## alpha-cadmium sulfate (#31)
SCAN results
volume per atom: 12.1 Å^3/atom
measured: volume = 12.12 Å³/atom (diffraction)

## sigma-phase AlTa2
PBE0 results
volume per atom: 17.0 Å^3/atom

## europium diselenide (#140)
HSE06+D3 results
volume per atom: 25.2 Å^3/atom

## GaCd2AgS4 (#31)
MS2 results
volume per atom: 23.4 Å^3/atom
measured: volume = 23.30 Å³/atom (293 K, diffraction)

## inverse spinel iron orthotitanate (#74)
PBE0 results
volume per atom: 11.1 Å^3/atom
measured: Fe2TiO4 (Fd-3m): volume = 11.14 Å³/atom (diffraction)

## rubidium tetrachlorocuprate (#64)
r2SCAN+rVV10, at 300 K with vibrations results
volume per atom: 28.4 Å^3/atom
measured: volume = 28.70 Å³/atom (diffraction)

## Co3Lu (#166)
MS2 results
volume per atom: 13.6 Å^3/atom

## iodargyrite (silver iodide)
optB86b-vdW results
volume per atom: 34.9 Å^3/atom
measured: volume = 34.03 Å³/atom (diffraction)